| crystal | space group | system | theory | remark | result | expt. |
|---|---|---|---|---|---|---|
| IrPtSi2 | P21/m | +1.5% biaxial strain in the (100) plane | GGA-PBEsol | - | density of states N(E) averaged over approximately EF ± 0.2 eV 0.137 states/eV per atom; energy relative to the unstrained structure 8.080 meV atom⁻¹; mean in-plane stress σ∥ (positive = tensile) 5.887 GPa | - |
| GeSiN2O | Cc | - | GW (G₀W₀@PBE) | - | calculated smallest valence-to-conduction band gap at the same k-point 6.004 eV | - |
| rhombohedral Hf₃Nb₂C₅ | R-3m | at 10 GPa | r²SCAN | - | density of states N(E) averaged over approximately EF ± 0.2 eV 0.269 states/eV per atom | - |
| orthorhombic K₂Se₃ | Cmc2₁ | - | r²SCAN | - | average volume per atom 31 Å3/atom | volume = 30.89 Å³/atom (diffraction) |
| orthorhombic GeSiCSn | Pmm2 | - | GGA-PBE | - | density of states N(E) averaged over approximately EF ± 0.2 eV 0.368 states/eV per atom; average band velocity magnitude at EF 7.191 10⁵ m/s | - |
| trigonal GePbCSn | P3m1 | +3% biaxial strain in the (0001) plane, other dimensions held | PET-OMat-S (machine-learned potential) | - | energy relative to the unstrained structure 16.45 meV atom⁻¹; mean in-plane stress σ∥ (positive = tensile) 3.339 GPa | - |
| hexagonal Cu₂ScAlO₄ | P-6m2 | -1.5% biaxial strain in the (11-20) plane | MACE-MPA-0 (machine-learned potential) | - | average volume per atom 12 Å3/atom | - |
| trigonal HfNbAlC | P-3m1 | +3% uniaxial strain along [0001], other dimensions held | r²SCAN | - | mean distance to the closest neighbouring atom 2.406 Å; distance from hafnium to the closest atom in its first coordination shell 2.243 Å; maximum distance from Hf to its first-shell neighbors 2.243 Å | - |
| face-centered cubic Ru | - | - | r²SCAN | - | B0 334 GPa | Ru (P63/mmc): bulk modulus = 320.8 GPa (300 K) |
| tetragonal Ba₂SrMn₂O₇ | I4/mmm | - | PBE+U | - | maximum local spin moment 3.340 Bohr magnetons | - |
| Heusler TiAlRu₂ | - | - | GGA-PBEsol | - | density of states N(E) averaged over approximately EF ± 0.2 eV 0.882 states/eV per atom; average band velocity magnitude at EF 3.374 10⁵ m/s | - |
| trigonal WMoS₂Te₂ | P3m1 | -1.6% uniaxial strain along [1-100] | rev-vdW-DF2 | - | lattice parameter a 3.311 Å; c-axis lattice parameter 13.32 Å; D_calc 7.794 g/cm^3; mean distance to the closest neighbouring atom 2.519 Å; distance from molybdenum to the closest atom in its first coordination shell 2.421 Å; maximum distance from Mo to its first-shell neighbors 2.719 Å | - |
| Pb3ZrSn2O9 | Cmmm | - | r²SCAN | - | formation energy from the elements -1.9 eV atom⁻¹ | - |
| monoclinic ZnCr₂O₂Se₂ | Cm | spins alternating (010) planes | GGA-PBEsol | - | net spin moment 0.0 μB/atom | - |
| orthorhombic NbNiGe | Pnma | - | GGA-PBE | - | formation energy from the elements -0.5 eV atom⁻¹ | - |
| monoclinic Zn₆GaAl₃O₁₂ | Cm | +2% uniaxial strain along [001], other dimensions held | r²SCAN | - | calculated smallest valence-to-conduction band gap at the same k-point 1.925 eV | - |
| orthorhombic IrNiGe₂ | Pmn2₁ | +3% biaxial strain in the (001) plane | SCAN | - | density of states N(E) averaged over approximately EF ± 0.2 eV 0.242 states/eV per atom | - |
| trigonal Zr₂WMo₃N₆ | P3m1 | -2% biaxial strain in the (11-20) plane | r²SCAN | - | lattice parameter a 2.888 Å; c-axis lattice parameter 17.08 Å; D_calc 9.763 g/cm^3; mean distance to the closest neighbouring atom 2.175 Å; distance from nitrogen to the closest atom in its first coordination shell 2.148 Å; maximum distance from N to its first-shell neighbors 2.297 Å | - |
| Na4MnTe2Cl2 | I4/mmm | - | SevenNet-l3i5 (machine-learned potential) | not the ground state | B0 18 GPa | - |
| hexagonal LaCo₅Ga | P6₃/mmc | - | GGA-PBE | - | net spin moment 0.9 μB/atom | - |
| cubic BaFeO₃ | Pm-3m | +1.5% shear strain between [001] and [110] | GGA-PBE | - | net spin moment 0.7 μB/atom | unstrained BaFeO3 (cubic perovskite, Pm-3m): saturation moment per atom = 0.7 μB (powder, in a saturating field, magnetisation) |
| orthorhombic AgInSeS | I2₁2₁2₁ | -1% biaxial strain in the (010) plane | GGA-PBE | doubtful: the gap is so narrow that the bands may be crossed or inverted | calculated electronic band gap 0.1 eV | - |
| hexagonal LaIr₃Si₂ | P6/mmm | at 7.5 GPa | GGA-PBEsol | - | density of states N(E) averaged over approximately EF ± 0.2 eV 0.245 states/eV per atom | - |
| tetragonal HfNbO₄ | P-4m2 | - | SevenNet-0 (machine-learned potential) | without LO-TO splitting | highest Γ-point phonon frequency 553 cm^-1 | - |